r2SCAN+rVV10 run on Cr2Se2S(100) surface (space group #15) finished: E_surf = 1.08 J m-2
r2SCAN+rVV10 run on CuSe (space group #186), spin polarization neglected finished: cell volume per atom = 19.8 Å³/atom; vs experimental value: CuSe (P63/mmc): volume 19.31 Å³/atom (diffraction)
r2SCAN+U run on FeCrO3 (space group #161) finished: cell volume per atom = 9.9 Å³/atom
DFT-r2SCAN run on Fe6CSb2 (space group #164) finished: formation energy from the elements = 0.20 eV atom⁻¹
DFT-r2SCAN run on LiNiCr4S8 (space group #216) finished: formation energy from the elements = -1.00 eV atom⁻¹
r2SCAN+U run on Cu3FeO6 (space group #206) finished: B0 = 176 GPa
r2SCAN+U run on MnAlF7 (space group #20) (remark: the crystal is unstable) finished: F2 release energy = 1.42 eV per molecule
r2SCAN+U run on Li2CrNbV2O8 (space group #15) finished: cell volume per atom = 10.7 Å³/atom
r2SCAN+U+rVV10 run on BiNi2TiO6 (space group #146) (remark: the magnetic order is undecided) finished: maximum magnetic moment on an individual atom = 1.69 μB, saturation magnetisation μ_0M_s = 0.00 T, energy by which FM order is favored over the best competing order = -12 meV per magnetic atom
r2SCAN+rVV10 run on Mn6CN2 (space group #58) finished: ρ_calc = 6.32 g/cm³, formation energy with respect to competing phases = 60 meV atom⁻¹, cohesive energy Ec = 4.57 eV atom⁻¹, electronic density of states at the Fermi level N(EF) = 0.55 per eV per atom
r2SCAN+rVV10 run on Cu3SF (space group #1) finished: formation energy from the elements = -0.63 eV atom⁻¹
r2SCAN+U run on α-CaCr2O4 finished: shear modulus = 71 GPa, Young modulus = 182 GPa